First-principles data

| crystal | space group | case | functional | volume [Å³ per atom] | experiment |
|---|---|---|---|---|---|
| Bi₄HfSi₅O₁₈ | Pm, no. 6 | - | DFT-HSE06 | 14 | - |
| HfTeS | P3̄m1, no. 164 | - | rev-vdW-DF2 | 26 | - |
| Cd4BeTe5 | R3m | - | DFT-r2SCAN | 33 | - |
| VS₅ | C2/c, no. 15 | no spin | r²SCAN+rVV10 | 20 | - |
| Zr₂CdN | P6₃/mmc, no. 194 | no spin | DFT-r2SCAN | 18 | - |
| MgPdF6 | R-3 | - | PBE0 | 13 | volume 12.06 Å³/atom (diffraction) |
| BaIn2P2 | P21/m | - | r²SCAN+rVV10 | 27 | volume 26.92 Å³/atom (90 K, diffraction) |
| SrSi₆N₈ | Imm2, no. 44 | - | DFT-r2SCAN | 12 | volume 11.64 Å³/atom (diffraction) |
| Ti₃Ag₂ | I4/mmm, no. 139 | - | DFT-r2SCAN | 17 | - |
| hcp Zn | - | - | DFT-r2SCAN | 15 | volume 15.21 Å³/atom (diffraction) |
| Bi₁₆Ge₁₆TcTe₄₇ | P1, no. 1 | - | r²SCAN+rVV10 | 34 | - |
| BaSc2(SeO3)4 | P-1 | - | DFT-r2SCAN | 16 | - |
| Mg₁₆Hf₇NbO₃₂ | C2/m, no. 12 | - | DFT-r2SCAN | 13 | - |
| PbMg₈Cd₁₅S₂₄ | P1, no. 1 | - | r²SCANh | 25 | - |
| ZrTaN₂ | P4/mmm, no. 123 | - | DFT-r2SCAN | 11 | - |
| KBaGdMo3O12 | C2 | - | DFT-r2SCAN | 15 | - |
| Ti₂W | P3̄m1, no. 164 | - | DFT-r2SCAN | 16 | - |
| LiUF₅ | I4₁/a, no. 88 | - | r²SCAN+rVV10 | 13 | volume 12.95 Å³/atom (diffraction) |
| MgMn₄O₈ | P1̄, no. 2 | - | DFT-HSE06 | 11 | - |
| Ce₂ThB₆C₃ | R3̄m, no. 166 | - | DFT-r2SCAN | 12 | - |
| Zr₃FeSi₃ | C2/m, no. 12 | - | DFT-r2SCAN | 17 | - |
| Zn₂InSbO₆ | R3, no. 146 | - | DFT-r2SCAN | 11 | - |
| Sr₃CaHf₄O₁₂ | Pm, no. 6 | - | r²SCAN+rVV10 | 13 | - |
| In₂Ta₂NbS₆ | R32, no. 155 | - | r²SCAN+rVV10 | 21 | - |